Task: estimate the GGA-PBEsol result for PdAgH2 (R-3m).
Answer: mean atomic volume 9.8 Å3/atom

Q: What does r²SCAN give for Ti₆MoGe (I4/mmm, tetragonal)?
A: The mean atomic volume is 16.4 Å3/atom.

Task: estimate the r²SCAN result for Ca₃Ni₂N₃ (I4/mmm, tetragonal).
Answer: mean atomic volume 15.1 Å3/atom

Task: estimate the GGA-PBEsol result for In4Sn (I4/m).
Answer: mean atomic volume 25.8 Å3/atom

Task: estimate the GGA-PBEsol result for Ca₃BN₄ (Cmmm, orthorhombic).
Answer: mean atomic volume 13.9 Å3/atom

Task: estimate the r²SCAN result for Sb₂O₂BrCl (P1̄, triclinic).
Answer: mean atomic volume 24.2 Å3/atom

Q: What does r²SCAN give for LaCI (C2/m, monoclinic)?
A: The mean atomic volume is 29.6 Å3/atom.

Task: estimate the r²SCAN result for Lu₃Th (Pm3̄m, cubic).
Answer: mean atomic volume 30.0 Å3/atom

Task: estimate the r²SCAN result for Ru₂AuAl₃ (P4/mmm, tetragonal).
Answer: mean atomic volume 14.0 Å3/atom

Task: estimate the r²SCAN result for SrNi₂Ge (P6₃/mmc, hexagonal).
Answer: mean atomic volume 19.0 Å3/atom

Q: What does GGA-PBEsol give for NaNiSb₂ (P3̄m1, trigonal)?
A: The mean atomic volume is 23.2 Å3/atom.

Task: estimate the r²SCAN result for Sr2Mg11Cd6 (R-3m).
Answer: mean atomic volume 24.3 Å3/atom

Q: What does r²SCAN give for Li₃GaSiO₅ (Pna2₁, orthorhombic)?
A: The mean atomic volume is 10.1 Å3/atom.

Task: estimate the HSE result for SrCuSb (P6₃/mmc, hexagonal).
Answer: mean atomic volume 26.3 Å3/atom

Task: estimate the r2SCAN+rVV10 result for Pb2Bi2HgTe5 (P-3m1).
Answer: mean atomic volume 34.8 Å3/atom

Task: estimate the r²SCAN result for Ta₃B₄ (Immm, orthorhombic).
Answer: mean atomic volume 10.3 Å3/atom
When it is measured, the volume is 10.30 Å³/atom (diffraction).